{"formula": "orthorhombic TaZn2N3", "sg": "Cmc2_1", "xc": "DFT-HSE06", "formation energy [eV/atom]": -0.35}
{"formula": "Bi3O2S3", "sg": "C2/m", "xc": "DFT-r2SCAN", "formation energy [eV/atom]": -0.79}
{"formula": "rhombohedral ZrLi2TeO6", "sg": "R3", "xc": "r2SCAN+rVV10", "formation energy [eV/atom]": -2.35}
{"formula": "monoclinic Zr2Te3S3", "sg": "Pm", "xc": "r2SCAN+rVV10", "formation energy [eV/atom]": -1.05}
{"formula": "monoclinic BiSe2 (bismuth diselenide)", "sg": "C2/m", "xc": "HSE06+D3", "formation energy [eV/atom]": -0.35}
{"formula": "monoclinic GaCsSe3", "sg": "P2_1/c", "xc": "r2SCAN+rVV10", "formation energy [eV/atom]": -0.94}
{"formula": "orthorhombic CuSe2 (copper diselenide)", "sg": "Pnnm", "xc": "DFT-r2SCAN", "formation energy [eV/atom]": -0.13, "observed": "formation enthalpy = -43.1 kJ/mol (at 298 K, by calorimetry)"}
{"formula": "hexagonal BiCdMg14", "sg": "P-6m2", "xc": "DFT-r2SCAN", "formation energy [eV/atom]": -0.03}
{"formula": "Ca4Al6O13", "sg": "I-43m", "xc": "r2SCAN+U", "formation energy [eV/atom]": -3.37}
{"formula": "orthorhombic BiO5P", "sg": "P2_12_12_1", "xc": "DFT-r2SCAN", "formation energy [eV/atom]": -1.54}
{"formula": "orthorhombic BiIn2Ba", "sg": "Cmcm", "xc": "r2SCAN+rVV10", "formation energy [eV/atom]": -0.58}
{"formula": "monoclinic GaCuAg2O4", "sg": "P2/m", "xc": "r2SCAN+U", "formation energy [eV/atom]": -1.00}
{"formula": "Mn3FeRh2As3", "sg": "Amm2", "xc": "DFT-r2SCAN", "formation energy [eV/atom]": -0.42}
{"formula": "monoclinic ZnAg3F6", "sg": "P2_1/c", "xc": "DFT-r2SCAN", "formation energy [eV/atom]": -1.64}
{"formula": "triclinic CdAgO2", "sg": "P-1", "xc": "DFT-HSE06", "formation energy [eV/atom]": -0.45}
{"formula": "tetragonal NdPrSb", "sg": "I4/mmm", "xc": "rev-vdW-DF2", "formation energy [eV/atom]": -0.88}
{"formula": "SrGeN", "sg": "R-3m", "xc": "r2SCAN+rVV10", "formation energy [eV/atom]": -0.66}
{"formula": "orthorhombic Na3K2SiP3", "sg": "Pnma", "xc": "DFT-r2SCAN", "formation energy [eV/atom]": -0.57}
{"formula": "TiTaMo", "sg": "I4mm", "xc": "DFT-r2SCAN", "formation energy [eV/atom]": -0.07}
{"formula": "orthorhombic Ga3Zn3Sc2", "sg": "Pmmm", "xc": "DFT-r2SCAN", "formation energy [eV/atom]": -0.46}
{"formula": "rhombohedral Cr2Ra3S6", "sg": "R-3c", "xc": "DFT-r2SCAN", "formation energy [eV/atom]": -1.72}
{"formula": "La5SnTe4", "sg": "I4/m", "xc": "r2SCAN+rVV10", "formation energy [eV/atom]": -1.71}
{"formula": "Zn3BeO4", "sg": "I-42m", "xc": "DFT-HSE06", "formation energy [eV/atom]": -1.82}
{"formula": "tetragonal Ga7ZnCa2", "sg": "P-4m2", "xc": "DFT-r2SCAN", "formation energy [eV/atom]": -0.43}
{"formula": "trigonal WSc2C2", "sg": "P-3m1", "xc": "DFT-r2SCAN", "formation energy [eV/atom]": -0.51}
{"formula": "beta-strontium orthosilicate", "xc": "DFT-HSE06", "formation energy [eV/atom]": -3.12, "observed": "formation enthalpy = -2329 kJ/mol (monoclinic)"}
{"formula": "CaGaGe", "sg": "P63/mmc", "xc": "DFT-r2SCAN", "formation energy [eV/atom]": -0.62}
{"formula": "rhombohedral Ca2B", "sg": "R-3m", "case": "spin-restricted", "xc": "DFT-r2SCAN", "formation energy [eV/atom]": 0.43}
{"formula": "monoclinic Bi2(SO4)3 (bismuth sulfate)", "sg": "C2/c", "xc": "DFT-r2SCAN", "formation energy [eV/atom]": -1.47, "observed": "Bi2(SO4)3 (phase not stated): formation enthalpy = -2544.3 kJ/mol (298 K)"}
{"formula": "orthorhombic VCu2O5", "sg": "Pnnm", "xc": "r2SCAN+U", "formation energy [eV/atom]": -1.34}
{"formula": "monoclinic HgAu3Cs6", "sg": "P2_1/m", "xc": "DFT-r2SCAN", "formation energy [eV/atom]": -0.26}
{"formula": "In5GeSb3Te", "sg": "P1", "xc": "r2SCAN+rVV10", "formation energy [eV/atom]": -0.20}